DFT results

Q: What does an optimally tuned hybrid with spin-orbit coupling give for Al2TeSe2 (I41md)?
A: The calculated electronic band gap is 3.98 eV.

Task: estimate the HSE06 hybrid DFT result for Al7GaP8 (F-43m).
Answer: calculated electronic band gap 2.27 eV

Task: estimate the HSE06 hybrid DFT result for CaSn4Te5 (I4/mmm).
Answer: calculated electronic band gap 0.53 eV

Task: estimate the HSE06 hybrid DFT result for Ag3NbTe4 (P-43m).
Answer: calculated electronic band gap 1.64 eV

Task: estimate the r2SCANh result for Nb8O48Sb7ScTi8 (P1).
Answer: calculated electronic band gap 3.32 eV

Task: estimate the r2SCAN meta-GGA result for Bi2CrTi4 (I4/mcm) (spin polarization neglected).
Answer: calculated electronic band gap 0.00 eV

Q: What does GW (G₀W₀@r2SCAN) give for CuAu-I ordered As2GaIn (P-4m2) (start: r²SCAN)?
A: The calculated electronic band gap is 0.65 eV.
In experiments on Ga0.5In0.5As (alloy, F-43m), the band gap is 0.75 eV.

Q: What does r2SCAN+rVV10 give for AlCOSc (R-3m)?
A: The calculated electronic band gap is 0.61 eV.

Task: estimate the HSEsol result for BaO3Te (P2_1/m).
Answer: calculated electronic band gap 3.73 eV
Experiment gives BaO3Te (P21/m) an optical gap of 3.8 eV (from a Tauc plot for direct transitions, at an unstated temperature, by diffuse reflectance, on a powder).

Task: estimate the r2SCAN meta-GGA result for Hf28N35PSc7 (R3) (spin polarization neglected).
Answer: calculated electronic band gap 0.00 eV

Q: What does HSE06 hybrid DFT give for Ga2I8Si (C2/m)?
A: The calculated electronic band gap is 2.36 eV.

Task: estimate the HSE06 hybrid DFT result for Ba4O12Ti3Zr (R3m).
Answer: calculated electronic band gap 4.24 eV